DFT results

At the DFT (PBE) level, Pt3CoGeSi3 in Pm, monoclinic shows a mean density of states in a window of roughly ±0.2 eV centred on EF of 0.305 states/eV per atom. At the r2SCAN meta-GGA level, NiWMo2 in Cmm2 (+1.6% uniaxial strain along [100]) shows a mean density of states in a window of roughly ±0.2 eV centred on EF of 0.745 states/eV per atom and a mean carrier speed at the Fermi energy of 4.732 10⁵ m/s. At the PBE+D3 level, rubidium-intercalated graphite (RbC8) (under uniaxial strain of -0.75% in the [010] direction) (remark: doubtful) shows a mean density of states in a window of roughly ±0.4 eV centred on EF of 0.183 states/eV per atom. According to DFT (PBEsol), VNb3Se4Te4 in P3m1, trigonal ((10-10)-plane biaxial strain: +1%) has a net spin moment of 0.07 μB per atom. According to r2SCAN meta-GGA, ordered Hg0.5Zn0.5Al3 in P4/mmm, tetragonal (ε_biax = +2.4% in the (110) plane, all other strains zero) has an average nearest-neighbour interatomic distance of 2.849 Å, a smallest first-neighbour distance of zinc of 2.843 Å and a d_max from Zn to its first coordination shell of 2.937 Å. At the MACE-MPA-0 (machine-learned potential) level, GaInPAs in P3m1, trigonal shows a cell volume per atom of 25.3 A^3/atom. At the MACE-MPA-0 (machine-learned potential) level, Sc5N4P in R-3m, rhombohedral ((11-20)-plane biaxial strain: +3%) shows a cell volume per atom of 13.3 A^3/atom. According to DFT-LDA, CoIrSi2 in Pmn2_1, orthorhombic has a computed energy band gap of 0.00 eV. According to optB88-vdW, PtSiCSn in R3m, rhombohedral has a cell volume per atom of 15.9 A^3/atom. At the PBE+D3(BJ) level, Mo2SSe2Te in P3m1, trigonal (ε_biax = +1.6% in the (0001) plane, all other strains zero) shows an average nearest-neighbour interatomic distance of 2.534 Å, a smallest first-neighbour distance of molybdenum of 2.440 Å and a d_max from Mo to its first coordination shell of 2.705 Å. According to WC, PbCdCa in P-62m, hexagonal has a mean density of states in a window of roughly ±0.2 eV centred on EF of 0.199 states/eV per atom. According to DFT-LDA, CuNaBr2 in R-3m, rhombohedral has a direction-averaged hole mass mh (harmonic mean) of 1.266 m0. At the DFT (PBE) level, Cs6OBr4 in R-3c, rhombohedral (ε_biax = +1.6% in the (0001) plane, all other strains zero) shows a strain energy Es of 1.342 meV atom⁻¹ and a half-trace of the in-plane stress tensor (compression negative) of 0.303 GPa. At the DFT (PBE) level, L12 Ni3Pt in Pm-3m, cubic shows a density of 12.62 g/cc, an average nearest-neighbour interatomic distance of 2.584 Å, a unit-cell parameter a of 3.655 Å and a Pt-site bond length averaged over the 12 nearest neighbours of 2.584 Å. When it is measured, a = 3.65 Å (L1_2). According to LDA (VWN), PbSn2Si in Pmm2, orthorhombic ((001)-plane biaxial strain: -1.5%) (remark: doubtful) has a mean density of states in a window of roughly ±0.2 eV centred on EF of 0.150 states/eV per atom. At the r2SCAN meta-GGA level, 2H-CuAlO2 in P63/mmc (+2.4% biaxial strain in the (0001) plane, other dimensions held) shows a lowest zone-centre optic mode frequency (negative when imaginary) of 78.92 cm^-1 and a mean electronic dielectric constant ε∞ of 5.113. In the lab, unstrained CuAlO2 (R-3m) shows an electronic permittivity of 5.1 (single crystal, in the basal plane, fit to refractive-index dispersion from interference fringes). According to PET-OMat-S (machine-learned potential), Cd3Sb2 in Pn-3m (remark: without LO-TO splitting) has an ω_max(Γ) of 122 cm^-1. According to MACE-MPA-0 (machine-learned potential), Nb2ScKO6 in Amm2, orthorhombic (remark: without LO-TO splitting) has an ω_max(Γ) of 611 cm^-1. At the MACE-MPA-0 (machine-learned potential) level, h-ScN in P6_3/mmc, hexagonal (wurtzite starting geometry) shows a Hill-averaged shear modulus GH of 77.98 GPa, an isotropic Young's modulus in the Voigt–Reuss–Hill (VRH) scheme of 202.5 GPa, a relative energy (rocksalt phase = 0) of 86.09 meV atom⁻¹ and a Poisson's ratio νH in the Hill approximation of 0.299. According to r2SCAN meta-GGA, SnGe in I-4m2 has a mean density of states in a window of roughly ±0.2 eV centred on EF of 0.405 states/eV per atom. At the HSE06@PBE level, a 2D sheet of ordered Mo0.5W0.5Te2 (in-plane strain: +0.75%, biaxial) shows a computed minimum direct energy gap of 1.663 eV. At the DFT (PBEsol) level, Sn2CuAu in Imm2, orthorhombic (under uniaxial strain of -1% in the [010] direction) shows a d_max from Cu to its first coordination shell of 2.834 Å and a mean transverse strain ε_trans of 0.286 %. According to MACE-MPA-0 (machine-learned potential), Ni4MnCo2Fe in P-4m2, tetragonal has a lowest zone-centre optic mode frequency (negative when imaginary) of 148.6 cm^-1. At the PET-OMAD-S (machine-learned potential) level, α′-InAg3 (ε_biax = +1.6% in the (111) plane, all other strains zero) shows a strain energy Es of 5.966 meV atom⁻¹ and a half-trace of the in-plane stress tensor (compression negative) of 3.251 GPa.